Calculated properties

| Compound | Space group | System | Method | Volume [Å³ per atom] | observed |
|---|---|---|---|---|---|
| TiS | P-6m2 | - | LAK | 15.3 | TiS (R-3m): volume 14.86 Å³/atom (diffraction) |
| Ta4Fe2NiPdSn4 | I-4, #82 | - | DFT (PBEsol) | 17.8 | - |
| Co2ZrSi2 | I4/mmm, #139 | biaxial ε∥ = +3%, (100) plane | DFT (PBEsol) | 13.6 | - |
| Ti2S3Te | P3m1 | at 6 GPa | rVV10 | 19.3 | - |
| Ti3V2Co3 | Immm, #71 | - | DFT (PBEsol) | 12.7 | - |
| La4CoPdSn8 | Cm | - | DFT (r2SCAN) | 26.8 | - |
| BiSbSe3 | P-1 | - | DFT (PBEsol) | 29.5 | - |
| ordered Ba2.5Sr0.5LaIn4 | I4/mmm, #139 | biaxial ε∥ = +1%, (100) plane | hybrid DFT (HSE06) | 36.8 | - |